{"compound": "Pt4S4Se3Te", "space_group": "P1", "system": "neutral Se-on-Pt antisite (next to 4 S and 2 Se), 24-atom cell", "method": "LAK", "remark": "doubtful: the average over energy may be far from the value at the Fermi level itself, and can even change the other way", "electronic density of states near the Fermi level (within about 0.4 eV) [states/eV per atom]": 0.161}
{"compound": "orthorhombic CHfN2Ti2(010) slab", "space_group": "Imm2", "system": "thickness t = 6.5 Å", "method": "DFT (PBEsol)", "work function φ [eV]": 3.08}
{"compound": "orthorhombic ZrGeO4 (zirconium orthogermanate)", "space_group": "Cmmm", "method": "SCAN", "calculated smallest valence-to-conduction band gap at the same k-point [eV]": 1.903}
{"compound": "B1 magnesium monoxide", "observed": "volume 9.35 Å³/atom (300 K, diffraction)", "method": "PBEsol+D3(BJ)", "volume per atom [Å³/atom]": 9.1}
{"compound": "monoclinic As2Te3 (diarsenic tritelluride)", "space_group": "C2/m", "system": "nanosheet, 4-layer", "method": "PBEsol+D3", "VBM depth below vacuum [eV]": 4.73}
{"compound": "orthorhombic HgSO4 (mercury(II) sulfate)", "space_group": "Pmn21", "observed": "volume 12.65 Å³/atom (diffraction)", "method": "SevenNet-0+D3(BJ) (machine-learned potential)", "volume per atom [Å³/atom]": 13.1}
{"compound": "orthorhombic As2CrFe", "space_group": "Pmc21", "method": "DFT (PBEsol)", "magnetic moment per atom [μ_B/atom]": 0.53}
{"compound": "K2GeF6", "space_group": "P-3", "system": "neutral F interstitial, 27-atom cell", "method": "r2SCAN meta-GGA", "greatest distance moved by any host atom [Å]": 0.558}
{"compound": "rhombohedral AgS2Sc", "space_group": "R3m", "method": "GLLB-SC", "calculated smallest valence-to-conduction band gap at the same k-point [eV]": 3.197}
{"compound": "CdZnTe2", "space_group": "P-4m2", "system": "neutral Cd vacancy, 32-atom cell", "method": "DFT (PBEsol)", "mean outward relaxation of the nearest neighbours around the defect [Å]": -0.287, "greatest distance moved by any host atom [Å]": 0.297}
{"compound": "TaNb", "system": "(010) film, about 14 Å thick ({110} on the underlying cubic axes), with Ti for the outermost Nb", "method": "DFT (PBE)", "electronic density of states near the Fermi level (within about 0.2 eV) [states/eV per atom]": 1.510}
{"compound": "hexagonal CoCu", "space_group": "P-6m2", "method": "DFT (PBE)", "formation energy [eV per atom]": 0.15}
{"compound": "monoclinic Fe2Ni(100) slab", "space_group": "C2/m", "system": "thickness t = 18.4 Å", "method": "DFT (PBEsol)", "work function φ [eV]": 5.03}
{"compound": "trigonal Ge6PbSi5", "space_group": "P3m1", "system": "Bi_Ge (site 2 of 6), on 1 of 18 sublattice sites", "method": "DFT (PBE)", "substitution energy E_sub [eV]": 1.26}
{"compound": "PbSnO2", "space_group": "I-4m2", "system": "sheet, 1 layer", "method": "vdW-DF2", "electron affinity χ [eV]": 2.18}
{"compound": "tetragonal BiNaY(100) slab", "space_group": "I4/mmm", "system": "thickness t = 7.2 Å", "method": "DFT (PBEsol)", "γ_surf [J m⁻²]": 0.67}